DFT results

We ran HSE06 hybrid DFT on a gallium atom occupying a titanium lattice site (Ga_Ti) (site 2 of 2) in Sr4Ti3O10 (No. 139) (8.33% Ga doping) and found that its calculated widest DOS gap near the Fermi level EF is 3.342 eV and its calculated energy separation between the highest filled and lowest empty states is 0.000 eV. Measurements on Sr4Ti3O10 (I4/mmm) find a band gap of 3.39 eV (film, 49.3 nm, in the basal plane, ellipsometry and reflectivity).
We ran r2SCAN+D4 on an antimony atom occupying a magnesium lattice site (Sb_Mg) (site 2 of 2) in ordered Mg0.75Cd0.125Zn0.125O (No. 65) (site fraction 1/12) and found that its calculated widest DOS gap near the Fermi level EF is 1.412 eV and its calculated energy separation between the highest filled and lowest empty states is 0.000 eV.
We ran r2SCAN0 on Zr3GeO8 (I-42m) and found that its calculated widest DOS gap near the Fermi level EF is 6.864 eV and its calculated energy separation between the highest filled and lowest empty states is 6.864 eV.
We ran GGA-PBEsol on a neutral Al vacancy (site 2 of 5) in InAl7N8 (Cm) (32-atom cell) (remark: doubtful: the moment doesn't fit the electron count, so bands are partly filled on this k-mesh) and found that its calculated widest DOS gap near the Fermi level EF is 1.984 eV and its calculated energy separation between the highest filled and lowest empty states is 0.000 eV.
When tetragonal perovskite SrHfO3 is calculated with HSE06 hybrid DFT, the calculated widest DOS gap near the Fermi level EF is 5.644 eV and the calculated energy separation between the highest filled and lowest empty states is 5.644 eV. Experiment gives SrHfO3 (cubic perovskite, Pm-3m) a band gap of 6.1 eV.
When a sulfur atom occupying an oxygen lattice site (S_O) (3-fold site) in MgMoO4 (No. 63) (site fraction 1/24) is calculated with DSH, the calculated widest DOS gap near the Fermi level EF is 5.881 eV and the calculated energy separation between the highest filled and lowest empty states is 5.881 eV. Experimentally, MgMoO4 (C2/m) has an optical gap of 4.97 eV (the energy at which the edge's Urbach tails converge, from 100 to 500 K, by optical absorption, on a single crystal).
We ran TPSSh on the neutral oxygen vacancy (V_O) (site 2 of 7) in Na2S2O7 (No. 2) (44 atoms/cell) and found that its calculated widest DOS gap near the Fermi level EF is 6.172 eV and its calculated energy separation between the highest filled and lowest empty states is 6.172 eV.
When a bismuth atom occupying a hafnium lattice site (Bi_Hf) in BaB2HfO6 (No. 148) (site fraction 1/4) is calculated with DD-RSH-CAM, the calculated widest DOS gap near the Fermi level EF is 4.424 eV, the calculated energy separation between the highest filled and lowest empty states is 2.628 eV, the total spin magnetic moment of the cell is 1 Bohr magnetons and the largest local spin magnetic moment μ_spin is 0.242 Bohr magnetons.